When TiH2 (Fm-3m) at ambient pressure is measured, the band gap is 0 eV (metallic, no gap). AM05 predicts that tetragonal titanium dihydride (at a pressure of 3 GPa) has a calculated energy band gap of 0.00 eV.
GGA-PBE predicts that Ga2InN3 in I-4m2 has a calculated energy band gap of 0.71 eV.